Ba4ZrTiSn2O12 (I4/mmm), +1% biaxial strain in the (100) plane | rigid-ion Morse (force field) | volume 14.1 Å³ per atom
Ca2BiNbO6 (I4/m, tetragonal) | DFT-PBE | mean electron effective mass 0.60 electron masses
BiInGa2O6 (R3) | DFT-PBE | volume 12.4 Å³ per atom
Sn2Si3 (Imm2, orthorhombic), same cell size and shape as Ge2Si3 | DFT-PBE | mean distance to the nearest neighbour 2.378 Å | mean distance from the Sn site to its 4 nearest neighbours 2.496 Å
Ge7Si (P3m1), -0.5% biaxial strain in the (0001) plane | Tersoff (force field) | volume 22.1 Å³ per atom
AuCu2 (P-3m1, trigonal) | PET-OMAD-S (machine-learned potential) (remark: without LO-TO splitting) | highest zone-center phonon frequency 236 cm⁻¹
MgPbO2 (P4mm, tetragonal) | rev-vdW-DF2 | computed band gap 1.76 eV
half-Heusler ScPdSb | rSCAN | volume 21.3 Å³ per atom
β-quartz germanium(IV) oxide, under 6 GPa pressure | HSE06@PBE | computed smallest direct gap 5.364 eV [measured: GeO2 (rutile, P42/mnm) at ambient pressure: band gap 4.6 eV]
TiSSe, two-dimensional crystal | PET-OMat-S (machine-learned potential) | formation energy -1.21 eV per atom
CaPbHfTiO6 (P-42c, tetragonal) | PBEsol+U | volume 12.6 Å³ per atom
Cu2NCl (C2) | DFT-PBE | density of states within about 0.2 eV of the Fermi level 0.437 states/eV per atom | mean Fermi velocity 3.629 10⁵ m/s
Ba2MnNbO6 (I4/mmm, tetragonal) | PBE+U | net magnetic moment 0.00 μB per atom
Sr2RuSnO6 (C2/m, monoclinic) | DFT-PBEsol | net magnetic moment 0.20 μB per atom
1T-SnSe2 (P-3m1), +0.5% uniaxial strain along [1-100] | PBE+D3(BJ) | volume 25.5 Å³ per atom [measured: unstrained SnSe2 (P-3m1): volume 25.74 Å³/atom (diffraction)]
rock-salt AlAs (Fm-3m) | PET-OMat-S (machine-learned potential) | volume 18.7 Å³ per atom [measured: AlAs (F-43m): volume 22.67 Å³/atom (diffraction)]
Mg2AsI (R3m), -3% uniaxial strain along [11-20] | GW (G0W0@PBEsol) | computed smallest direct gap 1.454 eV
CoPtPdZn (Pmm2, orthorhombic), biaxial ε∥ = -1%, (100) plane | DFT-PBE | longest distance from Pd to its first shell of neighbours 2.811 Å | strain normal to the (100) plane 0.857 %
h-boron nitride, ε_[1-100] = +1.5%, uniaxial | PBE0 | computed band gap 5.45 eV [measured: unstrained BN (h-BN, P63/mmc): band gap 6.1 eV]
Li5AgO2S (P4/mmm, tetragonal) | optB88-vdW | elastic constant C33 102.0 GPa | elastic constant C44 8.99 GPa
Cs2PbCdCl6 (P4/mmm, tetragonal), (001) plane strained biaxially by +1%, remaining dimensions unchanged | WC | hole mass (harmonic mean over directions) 0.256 m_e
ScTaP2 (P-3m1), +3% biaxial strain in the (0001) plane | PET-MAD-S 1.6 (machine-learned potential) | energy relative to the unstrained cell 21.85 meV/atom | mean in-plane stress, positive in tension 6.745 GPa
Co7Cu (C2/m, monoclinic), ε_[001] = +0.5%, uniaxial | DFT-PBEsol | longest distance from Cu to its first shell of neighbours 2.497 Å | mean transverse strain -0.177 %
Ag2YInSe4 (I-4, tetragonal) | SevenNet-l3i5 (machine-learned potential) | elastic constant C44 12.90 GPa | Poisson's ratio (Hill average) 0.401 | longitudinal speed of sound in a polycrystal 3.324 km/s | transverse speed of sound in a polycrystal 1.352 km/s | elastic Debye temperature 146.1 K
GeSiO4 (Cmmm, orthorhombic), under 2 GPa pressure | rigid-ion Morse (force field) | volume 8.8 Å³ per atom
magnesium chromite (I4_1/amd, tetragonal) | mBJ | mean electron effective mass 1.96 electron masses
TaBiV2O10 (P4, tetragonal) | DFT-PBE | volume 14.1 Å³ per atom
wurtzite magnesium monoxide, under +5.4% shear between [1-100] and [0001] | DFT (LDA) | mean electron effective mass 0.34 electron masses
SnGe3Se2S2 (Pm, monoclinic), biaxial ε∥ = +1.5%, (001) plane | rev-vdW-DF2 | longest distance from Se to its first shell of neighbours 3.317 Å | strain normal to the (001) plane -0.676 %
ilmenite-type cadmium metastannate | DFT (r2SCAN) | computed smallest direct gap 1.852 eV [measured: band gap 3.07 eV (ilmenite)]
D022 titanium trialuminide, ε_[110] = -2.4%, uniaxial | DFT (r2SCAN) | density of states within about 0.2 eV of the Fermi level 0.380 states/eV per atom | mean Fermi velocity 5.231 10⁵ m/s | energy relative to the unstrained cell 8.613 meV/atom | uniaxial stress, positive in tension -7.504 GPa
ScSbSe2Te (R3m, rhombohedral) | DFT (LDA) | volume 25.5 Å³ per atom